formula & space group & system & method & remark & result & experiment \\
\hline
orthorhombic HfSiO$_{4}$ & Ima2, no. 46 & +1% uniaxial strain along [100], other dimensions held & AM05 & doubtful & harmonic mean of the directional hole effective masses 2.198 mₑ & - \\
6H-LiBa$_{3}$Ru$_{2}$O$_{9}$ & - & - & DFT (PBE) & not the ground state & mass per unit volume 6.031 g cm⁻³; average nearest-neighbour interatomic distance 2.135 Å; lattice parameter a 5.827 Å; length of lattice vector c 14.33 Å; mean bond length between the Li site and its 6 nearest neighbours 2.146 Å & a = 5.782, c = 14.149 Å (293 K, diffraction) \\
GeSiO4 & C2 & - & optB88-vdW & - & atomic volume 14.4 A^3/atom & - \\
monoclinic K$_{2}$NaCr$_{8}$O$_{17}$ & Cm, no. 8 & - & r2SCAN meta-GGA & - & net magnetization 0.61 μB/atom & - \\
monoclinic ZrSSe & P2/m, no. 10 & on the lattice of SnSSe & HSE06 hybrid DFT & - & calculated band gap E$_{g}$ 1.22 eV & unstrained ZrSSe (alloy, P-3m1): band gap = 1.32 eV (optical absorption) \\
cubic TlCaCl$_{3}$ & Pm$\bar{3}$m, no. 221 & - & DFT-LDA & - & shear modulus (VRH average) 13.71 GPa; E$_{VRH}$ 36.40 GPa; elastic constant C$_{11}$ 81.46 GPa; elastic constant C$_{12}$ 11.95 GPa; elastic constant C$_{44}$ 6.49 GPa & - \\
trigonal Fe$_{3}$Co$_{2}$Ni & P$\bar{3}$m1, no. 164 & - & DFT (PBEsol) & - & ΔH$_{f}$ 0.02 eV per atom & - \\
orthorhombic SmFeSn & Pnma, no. 62 & - & DFT (PBE) & - & ΔH$_{f}$ -0.33 eV per atom & - \\
rhombohedral Ag$_{3}$AsSe$_{3}$ & R3c, no. 161 & +2.25% biaxial strain in the (0001) plane, other dimensions held & mBJ & - & CBM effective mass 0.34 mₑ & - \\
monoclinic Sc$_{2}$InAlN$_{4}$ & C2/m, no. 12 & - & PET-OMat-S (machine-learned potential) & - & atomic volume 11.1 A^3/atom & - \\
ZrSeTe & P-6m2 & -1% uniaxial strain along [11-20] & DFT-LDA & - & atomic volume 26.3 A^3/atom & - \\
cubic PbSnO$_{3}$ & Pm$\bar{3}$m, no. 221 & on the lattice of PbTiO3 & DFT (PBEsol) & - & shear modulus (VRH average) 117.5 GPa; E$_{VRH}$ 308.2 GPa; elastic constant C$_{11}$ 486.2 GPa; elastic constant C$_{12}$ 164.8 GPa; elastic constant C$_{44}$ 95.14 GPa & - \\
PbSnF2I2 & P4mm & - & PET-MAD-S 1.6 (machine-learned potential) & without LO-TO splitting & maximum zone-center phonon frequency (no LO-TO splitting) 263 cm⁻¹ & - \\
tetragonal MgVPI & P4/mmm, no. 123 & - & PET-OMat-S (machine-learned potential) & - & shear modulus (VRH average) 29.53 GPa; E$_{VRH}$ 75.90 GPa; maximum zone-centre phonon frequency ω$_{max}$ of the modelled cell 327.6 cm⁻¹ & - \\
TaNbO4 & Pmmm & -2.4% uniaxial strain along [010] & SevenNet-0 (machine-learned potential) & - & strain energy E$_{s}$ 8.077 meV/atom; axial stress under uniaxial loading (tensile positive) -8.482 GPa & - \\
monoclinic ordered Cd$_{0.75}$Zn$_{0.25}$S & Pm, no. 6 & - & DFT (PBEsol) & - & harmonic mean of the directional hole effective masses 0.355 mₑ & - \\